Simulation summary

According to DFT (PBE), Ce3In (Pm-3m) has a largest atomic moment of 0.96 μB, a magnetisation of 0.34 T, a size of the spin polarisation at Fermi level of 44 % and a lead of parallel spins over the best other order of 19 meV per magnetic atom. Experiment gives LaB3O6 (C2/c) a volume of 10.60 Å³/atom (diffraction). At the DFT (PBE) level, LaB3O6 (#146) shows a volume of 9 Å³ per atom. At the DFT (PBE) level, scandium gallium oxide (Sc10GaO9) (#166) shows a net magnetic moment of 0.0 μB per atom. According to r2SCAN+U, chromium tungsten fluoride (CrWF6) (#87) has a density of 4.93 g/cm³ and an energy above competing phases of 24 meV/atom. According to r2SCAN+rVV10, KH4Cl5 (#109) has a formation energy of -0.9 eV per atom. At the r2SCAN+rVV10 level, NaLaS2 (R3m) shows a bulk modulus of 42 GPa, a shear modulus of 21 GPa and a Young's modulus of 54 GPa. According to r2SCAN meta-GGA, wolframite-type NiMoO4 (#13) has a net magnetic moment of 0.0 μB per atom. According to r2SCAN meta-GGA, lithium mercury sulfide (Li2HgS2) (#139) has a density of 3.49 g/cm³, an energy above competing phases of 25 meV/atom and a cohesive energy of 2.88 eV/atom.